Ge₂PBr, 2D slab, uniaxial ε = -2.4% along the shortest lattice translation by HSE06@PBE -> calculated band gap 1.60 eV
HgNa₄As₂ (R3̄m) by WC -> hole mass (harmonic mean over directions) 0.590 m_e, shear modulus (Hill average) 11.29 GPa, Young's modulus (Hill average) 29.04 GPa, elastic constant C11 43.76 GPa, elastic constant C12 10.14 GPa
Sc₂GaN₃ (P3̄m1) by PET-MAD-S 1.6+D3(BJ) (machine-learned potential) -> shear modulus (Hill average) 130.6 GPa, Young's modulus (Hill average) 328.4 GPa, elastic constant C11 446.3 GPa, elastic constant C12 138.4 GPa, elastic constant C13 105.5 GPa, elastic constant C33 439.8 GPa
Zr₂ZnMgO₆ (Cm) by DFT-PBEsol -> volume 10.9 Å³/atom
tetragonal TiPbO₃, [110] axis strained uniaxially by -1.6% by DFT-PBEsol (remark: without LO-TO splitting) -> top optical phonon 694 cm-1; vs experiment: unstrained TiPbO3 (tetragonal, P4mm): highest zone-centre phonon = 794 cm⁻¹ (single crystal, A1(LO3) mode, Raman)
Mg₂Lu (Fd3̄m) by DFT-PBEsol -> density 5.104 g/cm³, mean distance to the nearest neighbour 3.122 Å, lattice constant a 8.349 Å, mean distance from the Lu site to its 16 nearest neighbours 3.500 Å
Al₃Sc₄N₇ (R3̄m), R3̄m ordered phase, 43% dissimilar pairs by SCAN -> calculated band gap 0.89 eV
ZnBa₂N₂ (I4/mmm), (100) biaxial strain, ε = -1% by DFT-PBEsol -> volume 21.5 Å³/atom; vs experiment: unstrained ZnBa2N2 (I4/mmm): volume = 22.51 Å³/atom (diffraction)